First-principles data

r2SCAN predicts that CaHg₂ (space group P6/mmm) has a formation energy of -0.53 eV per atom. In the lab, CaHg2 (phase not stated) shows a formation enthalpy of -169 kJ/mol (298 K, Knudsen effusion mass spectrometry).
r2SCAN predicts that Nb₅PbSe₈ (space group C2/m) has a formation energy of -0.90 eV per atom.
r2SCAN gives Na₂S (space group R3m) a formation energy of -1.22 eV per atom. Experiment gives Na2S (Fm-3m) a formation enthalpy of -365 kJ/mol (298 K, thermochemical tables).
r2SCAN gives C₂CeNi (space group Amm2) a formation energy of -0.34 eV per atom.